Simulation summary

We ran PBEsol on GaAlO3 (space group Cm) (at a pressure of 6 GPa) and found that its theoretical band gap E_g is 3.44 eV. Measurements on GaAlO3 (alloy, R-3c) find a band gap of 6.45 eV (film, XPS energy-loss onset).

We ran PBEsol on SnSi7 (space group R3m) (on the lattice of GeSi7) and found that its average DOS within approximately ±0.2 eV of the Fermi level is 0.106 states/eV per atom.

When PtNi3 (space group R-3m) (treated as non-magnetic) is calculated with PBEsol (remark: doubtful), the average DOS within approximately ±0.4 eV of the Fermi level is 1.996 states/eV per atom.

We ran r2SCAN on rock-salt InSe and found that its average DOS within approximately ±0.2 eV of the Fermi level is 0.484 states/eV per atom.

When WTa3Se4Te4 (space group P3m1) (+1.5% uniaxial strain along [0001]) is calculated with rVV10 (remark: doubtful), the average DOS within approximately ±0.4 eV of the Fermi level is 0.603 states/eV per atom.

When Pb3SnTe4 (space group P4/mmm) is calculated with SevenNet-0 (machine-learned potential), the elastic stiffness c44 is 12.12 GPa, the isotropic Poisson ratio (VRH) is 0.264, the speed of sound (longitudinal, polycrystalline) is 2.995 km s⁻¹, the isotropic aggregate V_S is 1.696 km s⁻¹ and the Debye temperature (elastic) is 171.9 K.

We ran r2SCAN on MgZn2-type YRu2 and found that its V/N is 17.7 Å^3/atom.

We ran revPBE on TiSiO4 (space group C2) (+1.5% [001] uniaxial strain) and found that its theoretical E_g^dir is 3.599 eV.